- Ti6Ni7Ga16 (Fm-3m): PBEsol volume 13.8 Å³ per atom
- zinc-blende ZnS (F-43m, no. 216), +1.6% biaxial strain in the (001) plane: PBEsol mean electron effective mass 0.17 electron masses [expt.: unstrained ZnS (cubic, F-43m): electron mass 0.34 m_e]
- GaAl3O6 (R3), +2% uniaxial strain along [11-20], other dimensions held: HSE06@PBE (remark: doubtful: the step to a band edge, which was taken from another method's bands, may not hold here) calculated band gap 6.35 eV [expt.: GaAl3O6 (alloy, R-3c): band gap 7.88 eV (film, XPS energy-loss onset)]
- zinc-blende indium monophosphide, -0.5% uniaxial strain along [110]: PBEsol volume 25.3 Å³ per atom [expt.: unstrained InP (F-43m): volume 25.41 Å³/atom (diffraction)]
- A-site-ordered perovskite Ru4Cu3SrO12: PBEsol net magnetic moment 0.00 μB per atom
- tetragonal ordered In0.5Ga0.5P (P-4m2, no. 115), on the lattice of InGaAs2: r²SCAN shear modulus (Hill average) 38.99 GPa, Young's modulus (Hill average) 90.70 GPa, elastic constant C11 101.2 GPa, elastic constant C12 6.63 GPa, elastic constant C13 25.60 GPa
- tetragonal tungsten silicide (I4/mmm, no. 139): PW91 (remark: doubtful: it includes the strain energy of another functional's geometry) energy relative to the P6222 structure -67.96 meV/atom
- tetragonal CaNa4Te2Cl2 (I4/mmm, no. 139): SevenNet-l3i5 (machine-learned potential) lowest optical phonon at the zone centre (negative if imaginary) -33.54 cm⁻¹
- CoNiSi4 (C2/m): GFN1-xTB (tight binding) volume 14.2 Å³ per atom
- orthorhombic Ga (elemental gallium) (Cmce, no. 64), -2% uniaxial strain along [010]: PBEsol volume 19.3 Å³ per atom [expt.: unstrained Ga (Cmce): volume 19.59 Å³/atom (diffraction)]
- beta-tritin tetranitride: SevenNet-0+D3(BJ) (machine-learned potential) lowest optical phonon at the zone centre (negative if imaginary) 55.96 cm⁻¹
- rhombohedral Al2Ru4NbTi (R-3m, no. 166): PBE density of states within about 0.2 eV of the Fermi level 0.563 states/eV per atom
- rhombohedral BaTiO3 (R3m): r2SCANh calculated smallest direct gap 4.189 eV [expt.: BaTiO3 (tetragonal, P4mm): smallest direct gap 3.05 eV (single crystal, 298 K, from k^2 extrapolation, optical absorption edge)]
- trigonal WNbS3Se (P3m1, no. 156): rev-vdW-DF2 volume 19.2 Å³ per atom
- galena (lead monosulfide), -1.2% uniaxial strain along [001]: GW (G₀W₀@PBE) calculated band gap 0.54 eV [expt.: unstrained PbS (NaCl type, Fm-3m): band gap 0.42 eV (300 K, direct)]
- rhombohedral Ga7Cs (R-3m, no. 166), -4.5% uniaxial strain along [1-100]: MS2 volume 22.5 Å³ per atom [expt.: unstrained Ga7Cs (R-3m): volume 22.97 Å³/atom (diffraction)]
- cubic Zn2Au (Fm-3m, no. 225), on the lattice of AuAl2: PBEsol density of states within about 0.2 eV of the Fermi level 0.358 states/eV per atom, mean Fermi velocity 11.41 10⁵ m/s
- tetragonal HfZrPb2O6 (P4mm, no. 99): HSEsol calculated smallest direct gap 3.622 eV
- orthorhombic ordered GaAs0.25Sb0.75 (Amm2, no. 38), +1% uniaxial strain along [010]: SevenNet-0+D3(BJ) (machine-learned potential) volume 27.3 Å³ per atom
- hexagonal GaInBi2O6 (P-6m2, no. 187): SevenNet-0 (machine-learned potential) (remark: without LO-TO splitting) highest zone-center phonon frequency 595 cm⁻¹
- 21R-carborundum (R3m, no. 160), -0.75% uniaxial strain along [0001]: PET-OMat-S (machine-learned potential) volume 10.4 Å³ per atom [expt.: unstrained SiC (P3m1): volume 10.34 Å³/atom (diffraction)]
- orthorhombic AsTaTe4 (Cmmm, no. 65), at 1 GPa: PBE density of states within about 0.2 eV of the Fermi level 0.391 states/eV per atom
- α-LiGaO2 (R-3m), -1% uniaxial strain along [0001]: PBEsol (remark: without LO-TO splitting) highest zone-center phonon frequency 569 cm⁻¹
- hexagonal TiSiC2 (P63mc, no. 186), on the lattice of HfSiC2: PBEsol (remark: doubtful) mean electronic relative permittivity 14.79, long-wavelength refractive index (mean over directions) 3.845
- rhombohedral HgPbSeTe (R3m, no. 160): PET-OMat-S (machine-learned potential) volume 30.0 Å³ per atom
- NiAs-type CuSn, +1% uniaxial strain along [0001]: PET-MAD-S 1.6 (machine-learned potential) lowest optical phonon at the zone centre (negative if imaginary) 99.27 cm⁻¹
- monoclinic ZrHfS2TeSe (Pm, no. 6), -1.2% biaxial strain in the (001) plane: CHGNet 0.3.0+D3(BJ) (machine-learned potential) energy relative to the unstrained cell 0.944 meV/atom, mean in-plane stress, positive in tension -0.561 GPa
- TiMo2N3 (P63/mmc): BLYP (remark: doubtful: it includes the strain energy of another functional's geometry) energy relative to the P-3m1 order -2.326 meV/atom
- monoclinic NiCo2PtSi4 (Pm, no. 6): PBE density of states within about 0.2 eV of the Fermi level 0.277 states/eV per atom
- trigonal NbMo2CN2 (P3m1, no. 156), on the lattice of Ta2NbCN2: PBE density of states within about 0.2 eV of the Fermi level 0.353 states/eV per atom, Drude plasma energy (mean over directions) 3.609 eV, Drude plasma energy (in the basal plane) 4.036 eV, Drude plasma energy (along c) 2.548 eV, resistivity times mean free path, ρλ (mean over directions) 15.23 10⁻¹⁶ Ω m², resistivity times mean free path, ρλ (in the basal plane) 12.80 10⁻¹⁶ Ω m²
- hexagonal ZrBr3 (zirconium(III) bromide) (P63/mcm, no. 193), +1.6% biaxial strain in the (11-20) plane: optB88-vdW energy relative to the unstrained cell 2.834 meV/atom, mean in-plane stress, positive in tension 0.818 GPa
- rhombohedral Al2Zr2HfN5 (R-3m, no. 166): rSCAN (remark: doubtful: it includes the strain energy of another functional's geometry) formation energy -1.63 eV per atom